Computed values

Crystal & Space group & Case & Functional & Remark & Result & expt. \\
\hline
GaAlN₂ & - & slab model of the (11-20) surface, thickness ~8 Å, Y replacing the outermost Al atoms & DFT (LDA) & - & electron affinity 2.29 eV & - \\
C & R-3m, No. 166 & freestanding sheet, thickness of 5 layers & DFT (r2SCAN) & - & work function 4.35 eV & C (graphene monolayer on H-terminated SiC, P63/mmc): work function = 4.79 eV (monolayer, film, frequency-modulated Kelvin probe force microscopy) \\
Mg₄SnSiO₈ & F-43m, No. 216 & - & DFT-PBEsol & - & transverse speed of sound in a polycrystal 4.382 km/s; elastic Debye temperature 665.8 K & - \\
NiCu₂ & C2/m, No. 12 & (1 1 0) slab, 4.9 Å thick & DFT-PBE & - & mean distance to the nearest neighbour 2.436 Å; distance between the film's outermost nuclei 3.928 Å; shortest distance between two atoms 2.367 Å & - \\
TiMoN₂ & P-6m2, No. 187 & substitutional tin on the molybdenum site, 12.5% Sn substitution & DFT (r2SCAN) & - & lattice constant a 3.542 Å; lattice constant c 4.279 Å; mean distance from the doped site to its 5 nearest neighbours 2.087 Å; change in volume per atom 1.982 % & - \\
LiGaSe₂ & R3m, No. 160 & (11-20) slab, 8.1 Å thick & optB88-vdW & - & electron affinity 4.46 eV & - \\
GeSiO4 & P21 & - & HSE06@PBE & - & calculated band gap 6.08 eV & - \\
GaSc₃N₄ & Pmm2, No. 25 & substitutional cadmium on the gallium site, substituted fraction x = 1/4 & DFT-PBE & - & lattice constant a 3.680 Å; lattice constant b 4.513 Å; lattice constant c 6.382 Å; mean distance from the doped site to its 5 nearest neighbours 2.333 Å; change in volume per atom 1.809 % & - \\
IrRuSe4 & P21/c & - & MACE-MPA-0 (machine-learned potential) & - & bulk modulus 168 GPa & - \\
TaSiC₂ & P3m1, No. 156 & substitutional arsenic on the carbon site (next to 3 Si and 1 Ta), substituted fraction x = 1/18 & DFT-PBE & - & density of states within about 0.4 eV of the Fermi level 0.353 states/eV per atom & - \\
GeTiO₃ & R-3, No. 148 & freestanding sheet, thickness of 2 layers & rev-vdW-DF2 & doubtful & electron effective mass 2.42 m_e & - \\
MoSeTe & - & freestanding sheet & DFT (LDA) & doubtful & electron effective mass 0.58 m_e & - \\